Computed values

We ran DFT (PBEsol) on I at the Se position in Se<sub>4</sub>Tl<sub>3</sub>V in #217 (1-in-16 replacement) and found that its total spin magnetic moment of the cell is 0.999 μB and its maximum atom-resolved spin moment is 0.869 μB.
We ran rSCAN on a neutral N vacancy in HfTaCN in R3m (28-atom cell) and found that its density of electronic states g(E) within roughly 0.4 eV on either side of the Fermi level is 0.312 states/eV per atom.
When a (11-20)-oriented surface of ordered AlAs<sub>0.5</sub>Sb<sub>0.5</sub> in #160 (12.7 Å slab) is calculated with hybrid DFT (HSE06), the ionization energy is 5.38 eV.
We ran revPBE on a (11-20)-oriented surface of IrRu in #166 (9.5 Å slab) and found that its calculated energy gap is 0.00 eV.
When KAgO2 in P21/c is calculated with DFT (PBEsol), the m<sub>e</sub>* is 1.00 m_e.
When CoNiSi<sub>2</sub> in #4 is calculated with DFT (LDA) (remark: doubtful: it includes the strain energy of another functional's geometry), the ΔH<sub>f</sub> is -0.63 eV per atom.
When Al<sub>2</sub>InP<sub>3</sub> in #44 is calculated with PBE+D3, the calculated max. energy gap near E<sub>F</sub> is 1.549 eV and the calculated E<sub>gap</sub> (HOMO-LUMO) is 1.549 eV.
When a (010)-oriented surface of ordered GeS<sub>0.5</sub>Te<sub>0.5</sub> in #8 (10.1 Å slab) is calculated with revPBE, the ionization energy is 4.73 eV.
When CaGe<sub>2</sub>Mn<sub>2</sub> in #139 is calculated with DFT (LDA), the density of electronic states g(E) within roughly 0.2 eV on either side of the Fermi level is 0.548 states/eV per atom, the spin polarisation of the electronic states near the Fermi level is -31.72 % and the maximum atom-resolved spin moment is 2.484 μB. Experiment gives it an ordered moment of 2.67 μB (for Mn, 2 K, neutron powder diffraction).
We ran rVV10 on ordered W<sub>0.5</sub>Mo<sub>0.5</sub>O<sub>3</sub> in #26 and found that its bulk modulus K is 65 GPa.
We ran PET-OMat-S (machine-learned potential) on the (11-20) surface of GaAlN2 in P3m1 (7.9 Å film) and found that its γ<sub>surf</sub> is 1.97 J/m^2.
When a (010)-oriented surface of B27 titanium monosilicide (3.6 Å slab) is calculated with DFT (PBEsol), the density of electronic states g(E) within roughly 0.2 eV on either side of the Fermi level is 0.876 states/eV per atom.
When AuCuHf<sub>4</sub> in #12 is calculated with PET-OMAD-S (machine-learned potential), the V/N is 19.1 Å3/atom.
When the (110) surface of rock-salt BaO in Fm-3m (6.0 Å film) is calculated with rigid-ion Morse (force field), the γ<sub>surf</sub> is 1.00 J/m^2.
When ordered Hf<sub>0.8</sub>Zr<sub>0.2</sub>N in #71 is calculated with DFT (LDA) (remark: doubtful: it includes the strain energy of another functional's geometry), the ΔH<sub>f</sub> is -2.15 eV per atom.
When a neutral vacant Se site in ordered SnSe<sub>0.5</sub>Te<sub>0.5</sub> in #166 (simulation box of 28 atoms) is calculated with DFT (PBEsol), the total spin magnetic moment of the cell is 0.073 μB and the maximum atom-resolved spin moment is 0.004 μB.
When a two-dimensional structure of GST124 in #160 (layer count 1) is calculated with rev-vdW-DF2 (remark: doubtful), the ionization energy is 4.76 eV.
When a two-dimensional structure of ordered In<sub>0.5</sub>Ga<sub>0.5</sub>Se is calculated with DFT (PBEsol) (remark: doubtful), the EA is 4.44 eV.
When GeN<sub>4</sub>Sn<sub>2</sub> in #11 is calculated with DFT (r2SCAN), the calculated energy gap is 0.98 eV.
We ran DFT (PBE) on Al7P4As3 in R3m and found that its unit cell dimension a is 3.961 angstrom and its c is 67.92 angstrom.
We ran DFT (PBE) on a (110)-oriented surface of Mn<sub>2</sub>NiZn in #123 (8.3 Å slab) and found that its total magnetic moment per atom is 2.01 μ_B/atom.
We ran DFT (PBEsol) on Al<sub>3</sub>MgO<sub>8</sub>ScZn in #160 (remark: doubtful) and found that its hole conductivity effective mass (directional harmonic mean) is 1.676 m_e.
We ran DFT (r2SCAN) on Bi at the Ge position (site 3 of 3) in ordered Ge<sub>1.5</sub>Si<sub>1.5</sub>N<sub>4</sub> in #9 (1-in-6 replacement) (remark: doubtful) and found that its total spin magnetic moment of the cell is 1 μB.
When a (11-20)-oriented surface of PbSe<sub>3</sub>Sn<sub>2</sub> in #164 (4.2 Å slab) is calculated with DFT (PBEsol), the EA is 3.53 eV.